Sc₂InN₃ (P3̄m1) by PBE → theoretical band gap 1.03 eV
PbSiS₄ (I4̄), at a pressure of 6 GPa by PBEsol → theoretical band gap 0.15 eV
FeAu₇ (I4/mmm), uniaxial strain ∥ [110]: +2% by PBEsol → theoretical band gap 0.00 eV
Ga₂NBr (P6̄m2) by r2SCAN → theoretical band gap 0.71 eV
NbWS₂Se₂, 2D slab, under an in-plane biaxial strain of +1.5% by r²SCAN+rVV10 → theoretical band gap 0.00 eV
CdZn2O3 (Cm) by rSCAN → theoretical band gap 0.65 eV
MoSTe, 2D slab, +2% uniaxial strain along the shortest lattice vector by HSE06@PBE → theoretical band gap 1.39 eV
Cu2CdSnO4 (P312), +3% biaxial strain in the (10-10) plane by LDA → theoretical band gap 0.00 eV
titanium dioxide (TiO₂) (Fm3̄m), keeping the HfO₂ lattice by PBEsol → theoretical band gap 0.95 eV [measured: unstrained TiO2 (anatase, I41/amd): band gap 3.2 eV (bulk value)]
ZrSi₂N₄ (Pm), uniaxial strain ∥ [010]: -2.4% by GFN1-xTB (tight binding) → theoretical band gap 1.34 eV
Zr₂N₂S (P6₃/mmc) by PBE → theoretical band gap 0.61 eV [measured: Zr2N2S (P63/mmc): optical gap 2.9 eV (film, nanostructure, 99 nm, ellipsometry)]
Ge₂ZrHfO₆ (Pmm2) by PBE → theoretical band gap 1.44 eV